Simulation summary

orthorhombic Pb2MgSSe2 (Immm, no. 71) (+2% biaxial strain in the (010) plane) was studied in PBE0@PBE, where its calculated lowest direct bandgap equals 2.119 eV.
Experiment gives HfN (Fm-3m) a formation enthalpy of -374 kJ/mol (298 K). Within RPBE, rock-salt hafnium(III) nitride (Fm-3m, no. 225) is found to have a formation energy per atom of -1.5 eV/atom.
cubic cadmium antimonide (Cd3Sb2) (Pn-3m, no. 224) was studied in PBEsol, where its mean atomic volume equals 30 Å³/atom.
Within SevenNet-l3i5 (machine-learned potential), orthorhombic PbCdSeTe (Amm2, no. 38) is found to have a mean atomic volume of 31 Å³/atom.
Within PBE, hexagonal intermetallic Na8InHg3Pb4 (P-6m2, no. 187) (-1.5% biaxial strain in the (0001) plane) is found to have an out-of-plane strain ε_⊥ for the (0001) orientation of 0.547 %.
α-NaAlO2 (R-3m) (+2.4% biaxial strain in the (0001) plane) was studied in PBE (remark: without LO-TO splitting), where its ω_max(Γ) equals 620 cm-1.
Experiment gives AlSb (F-43m) a smallest direct gap of 2.3 eV. Within LDA, aluminium antimonide is found to have a calculated lowest direct bandgap of 1.307 eV.
Within LDA, a 2D form of thallium monoiodide (+0.5% biaxial strain in its plane) is found to have a valence band maximum below the vacuum level of 5.3 eV.
rhombohedral Zr3Ge3N8 (R3, no. 146) was studied in PET-OMat-S (machine-learned potential), where its B_0 equals 117 GPa.
tetragonal barium bismuth niobium oxide (Ba2BiNbO6) (P4/mmm, no. 123) was studied in r2SCAN, where its mean density of states in a window of roughly ±0.2 eV centred on E_F equals 0.108 states/eV per atom.
monoclinic Ga4Al2As5Sb (Pm, no. 6) was studied in PBEsol (remark: doubtful: the gap is so narrow that the bands may be inverted), where its electron effective mass equals 0.03 m₀.
Ru2CoPtSi8 (P2/m) was studied in PET-OMat-S (machine-learned potential), where its formation energy per atom equals -0.4 eV/atom.
Within LDA, orthorhombic intermetallic FeCoPtNi (Pmmm, no. 47) (+2% biaxial strain in the (001) plane) is found to have a calculated bandgap energy of 0.0 eV.
Within rev-vdW-DF2, tetragonal magnesium lead oxide (MgPbO2) (P4mm, no. 99) is found to have an electron effective mass of 0.65 m₀.
Within GW (G0W0@PBE), trigonal Sr3GeSe (P3m1, no. 156) is found to have a calculated bandgap energy of 0.6 eV.
Within PBE, a 2D form of hafnium(IV) sulfide is found to have a mean nearest-neighbour distance of 2.558 Å, a thickness d from the bottommost to the topmost atom of 2.896 Å, an a-axis length of 3.652 Å and an average S-site bond length (3 nearest neighbors) of 2.558 Å.
Within LDA, tetragonal intermetallic Fe3Co2Ni (P4/mmm, no. 123) is found to have a mean density of states in a window of roughly ±0.2 eV centred on E_F of 0.960 states/eV per atom, a spin polarisation near the Fermi level of -70.21 % and a highest spin moment of any atom of 2.695 μB.
Within WC, B2 ZrRu (Pm-3m) (at 8 GPa) (remark: doubtful) is found to have a ⟨v_F⟩ of 6.596 10⁵ m/s.
tetragonal potassium lanthanum ruthenium oxide (KLaRu2O6) (P4/mmm, no. 123) was studied in r2SCAN (remark: doubtful), where its highest spin moment of any atom equals 0.031 μB.
Within AM05, ThSbS (P4/nmm) is found to have a formation energy per atom of -1.3 eV/atom.
Within PET-OMat-S (machine-learned potential), monoclinic Pt3PdGeSi3 (Pm, no. 6) is found to have a mean atomic volume of 16 Å³/atom.
tetragonal lithium thallium tin arsenide (LiTlSn2As4) (I-4, no. 82) (at 3 GPa) was studied in PBE, where its mean atomic volume equals 27 Å³/atom.
hexagonal intermetallic Mn2Mo (P6_3/mmc, no. 194) was studied in LAK, where its mean density of states in a window of roughly ±0.4 eV centred on E_F equals 1.167 states/eV per atom.
PtMn2 (Immm) was studied in PBE (remark: not the ground state), where its total magnetic moment per atom equals 2.6 Bohr magnetons per atom.
Within GFN1-xTB (tight binding), trigonal ordered Sn0.25Si0.75 (P3m1, no. 156) (at 6 GPa) is found to have a mean atomic volume of 23 Å³/atom.
Within r2SCAN, hexagonal molybdenum tungsten nitride (Mo2WN3) (P-6m2, no. 187) is found to have a mean atomic volume of 10 Å³/atom.
monoclinic lithium iron oxide (Li5Fe7O12) (C2, no. 5) was studied in r2SCAN, where its total magnetic moment per atom equals 0.5 Bohr magnetons per atom.
Within EAM (force field), Fe5Ni3 (C222) (-1% biaxial strain in the (001) plane) (remark: doubtful: it relaxed to a cell whose proportions differ from the given one's by over 8%) is found to have a mean atomic volume of 11 Å³/atom.
As measured, Mg2Ge (Fm-3m) has a bulk modulus of 54.6 GPa (Voigt average from measured stiffnesses). antifluorite Mg2Ge (Fm-3m) was studied in WC, where its B_0 equals 53 GPa.
tetragonal lead titanium zirconium oxide (Pb2TiZrO6) (P4/mmm, no. 123) was studied in r2SCAN, where its formation energy per atom equals -2.6 eV/atom.
ScAlAs2 (P4/mmm) was studied in PBE, where its ⟨v_F⟩ equals 5.915 10⁵ m/s.
CoNiC2 (Amm2) was studied in PBE, where its calculated bandgap energy equals 0.0 eV.